First-principles data

K3SiF7 in P4/mbm by r2SCAN+rVV10 (remark: without LO-TO splitting) → highest zone-center phonon frequency 785 cm⁻¹
AsPO4 in Cm by r2SCAN (remark: without LO-TO splitting) → highest zone-center phonon frequency 1070 cm⁻¹
BiNbO4 in Pnna by r2SCAN (remark: without LO-TO splitting) → highest zone-center phonon frequency 882 cm⁻¹ [measured: highest zone-centre phonon 894 cm⁻¹ (powder, Raman scattering at room temperature)]
PbSrO2 in R-3m by r2SCAN (remark: without LO-TO splitting) → highest zone-center phonon frequency 412 cm⁻¹
CaB2C2 in I4/mcm by r2SCAN (remark: without LO-TO splitting) → highest zone-center phonon frequency 1296 cm⁻¹
3R-CuLaO2 by r2SCAN (remark: without LO-TO splitting) → highest zone-center phonon frequency 651 cm⁻¹ [measured: highest zone-centre phonon 652 cm⁻¹ (3-layer polytype, powder, Raman)]
Ta3O7F in Amm2 by r2SCAN+rVV10 (remark: without LO-TO splitting) → highest zone-center phonon frequency 971 cm⁻¹
KCaCO3F in P-6m2 by r2SCAN (remark: without LO-TO splitting) → highest zone-center phonon frequency 1475 cm⁻¹
AuCu3B4Se8 in P-4 by r2SCAN+rVV10 (remark: without LO-TO splitting) → highest zone-center phonon frequency 623 cm⁻¹
NaSnAs in P63mc by r2SCAN+rVV10 (remark: without LO-TO splitting) → highest zone-center phonon frequency 227 cm⁻¹
Na2SiN2 in Pbcn by r2SCAN (remark: without LO-TO splitting) → highest zone-center phonon frequency 891 cm⁻¹
PdLiRbAs2 in Cmcm by r2SCAN (remark: without LO-TO splitting) → highest zone-center phonon frequency 291 cm⁻¹
TaO5P in Cc by r2SCAN (remark: without LO-TO splitting) → highest zone-center phonon frequency 1171 cm⁻¹
(C4H5O2N3)(NH3) in P1 by HSE06+D3 (remark: without LO-TO splitting) → highest zone-center phonon frequency 3615 cm⁻¹
Rb2Ti3O7 in R-3m by PBEsol (remark: without LO-TO splitting) → highest zone-center phonon frequency 906 cm⁻¹
Na2BiSbS4 in P2/m by r2SCAN (remark: without LO-TO splitting) → highest zone-center phonon frequency 261 cm⁻¹
Na2WS4 in I-42m by r2SCAN (remark: without LO-TO splitting) → highest zone-center phonon frequency 476 cm⁻¹
CdRbF3 in R-3 by r2SCAN (remark: without LO-TO splitting) → highest zone-center phonon frequency 389 cm⁻¹
AlLi3F6 in R3 by r2SCAN (remark: without LO-TO splitting) → highest zone-center phonon frequency 608 cm⁻¹
BeLiKF4 in P6_3 by r2SCAN+rVV10 (remark: without LO-TO splitting) → highest zone-center phonon frequency 878 cm⁻¹
ordered Ga0.5Al0.5F3 in Imma by r2SCAN+rVV10 (remark: without LO-TO splitting) → highest zone-center phonon frequency 654 cm⁻¹
TaNS in Pmmn by r2SCAN+rVV10 (remark: without LO-TO splitting) → highest zone-center phonon frequency 735 cm⁻¹
NbOCl2 in C2 by r2SCAN+D4 (remark: without LO-TO splitting) → highest zone-center phonon frequency 552 cm⁻¹
NaIO3 in R3c by r2SCAN (remark: without LO-TO splitting) → highest zone-center phonon frequency 791 cm⁻¹
KCuTe2 in P4/mbm by r2SCAN+rVV10 (remark: without LO-TO splitting) → highest zone-center phonon frequency 248 cm⁻¹
ZnLi2Se2 in P2/m by r2SCAN+rVV10 (remark: without LO-TO splitting) → highest zone-center phonon frequency 393 cm⁻¹
TlPdCsAs2 in Cmcm by r2SCAN+rVV10 (remark: without LO-TO splitting) → highest zone-center phonon frequency 285 cm⁻¹
AlRbO2 in Fd-3m by r2SCAN (remark: without LO-TO splitting) → highest zone-center phonon frequency 950 cm⁻¹
HfClF3 in Cmcm by r2SCAN+rVV10 (remark: without LO-TO splitting) → highest zone-center phonon frequency 557 cm⁻¹
Y2SrSi3O10 in P4/mmm by r2SCAN (remark: without LO-TO splitting) → highest zone-center phonon frequency 1046 cm⁻¹
Na3SeO4F in P-43m by r2SCAN (remark: without LO-TO splitting) → highest zone-center phonon frequency 882 cm⁻¹
VBe2O3F3 in P2_1 by r2SCAN (remark: without LO-TO splitting) → highest zone-center phonon frequency 1040 cm⁻¹